| compound | symmetry | system | theory | remark | result | measured |
|---|---|---|---|---|---|---|
| Mg3AgGa2Al3 intermetallic | P-62m | - | HSE06 | - | calculated band gap 0.00 eV | - |
| vanadium gallium oxide (VGaO3) | R-3 | - | PBEsol+DMFT | - | largest lasting moment of a d shell in the paramagnet 1.933 μB; largest instantaneous moment of a d shell 2.142 μB | - |
| GeSi4Sn | P3m1 | -0.8% [0001] uniaxial strain | r2SCAN | - | lattice constant a 4.006 Å; lattice constant c 19.57 Å; density 3.708 g/cm³; mean distance to the nearest neighbour 2.403 Å; shortest distance from Si to its first shell of neighbours 2.334 Å; longest distance from Si to its first shell of neighbours 2.585 Å | - |
| CoIrGe2 | Pmc21 | on the lattice of RuIrGe2 | PBEsol | - | calculated band gap 0.00 eV | - |
| calcium platinum oxide (Ca2PtO4) | Cmmm | - | r2SCAN | doubtful | hole mass (harmonic mean over directions) 1.731 m_e | - |
| V6PtNi intermetallic | Pm-3 | - | PET-OMat-S (machine-learned potential) | - | lowest optical phonon at the zone centre (negative if imaginary) 130.0 cm⁻¹ | - |
| barium magnesium copper phosphide (BaMgCu2P2) | P-3m1 | - | HSE12s | - | shear modulus (Hill average) 39.50 GPa; Young's modulus (Hill average) 100.5 GPa; elastic constant C11 160.2 GPa; elastic constant C12 44.71 GPa; elastic constant C13 39.76 GPa; elastic constant C33 107.4 GPa | - |
| Cu2HgSiSeTe3 | Cm | -2.4% uniaxial strain along [100] | HSE06 | - | calculated band gap 0.88 eV | - |
| NbAuAl intermetallic | P63/mmc | - | r2SCAN | - | lattice constant a 4.438 Å; lattice constant c 5.877 Å; density 10.50 g/cm³; mean distance to the nearest neighbour 2.688 Å | - |
| tantalum silicide (TaSi2) | Cmcm | with the lattice vectors of ZrSi2 | HSE06 | without LO-TO splitting | top optical phonon 358 cm⁻¹ | - |
| lutetium tantalum oxide (LuTaO4) | Cmcm | with the lattice vectors of LuVO4 | r2SCAN | - | static permittivity 11.7 | unstrained LuTaO4 (M'-type fergusonite, P2/a, P2/c): static permittivity = 16.2 (ceramic, 300 K, infrared reflectivity fit) |
| wurtzite InSb | - | uniaxial ε_[0001] = +1.5%, ε⊥ = 0 | LDA | - | lowest optical phonon at the zone centre (negative if imaginary) 31.92 cm⁻¹ | - |
| HfTiMoAg intermetallic | P4mm | - | HSE06 | - | energy of formation -0.06 eV per atom | - |
| SiSH2 | Cm | - | rVV10 | doubtful | lowest optical phonon at the zone centre (negative if imaginary) 57.62 cm⁻¹ | - |
| BaZrN2 | P4/nmm | - | HSE06 | - | calculated band gap 2.07 eV | band gap = 1.97 eV (polycrystal, optical absorption edge) |
| titanium vanadium chromium nitride (Ti3VCr2N6) | C2/m | - | r²SCAN+rVV10 | - | net moment 0.53 μB per atom | - |